| Compound | Symmetry | Method | Result | experiment |
|---|---|---|---|---|
| Fe₂B₂O₅ | P1̄, no. 2 | HSE | theoretical band gap 3.49 eV | band gap 3.6 eV (absorption edge from diffuse reflectance) |
| Rb₂O₂ | Immm, no. 71 | HSE | theoretical direct gap E_g^dir 3.47 eV | - |
| PtBe₂ | P4/nmm, no. 129 | r²SCAN | magnetization M 0.00 μB/atom | - |
| Rb₂NbVBr₆ | P3̄m1, no. 164 | r²SCAN+U+rVV10 | magnetization M 0.00 μB/atom | - |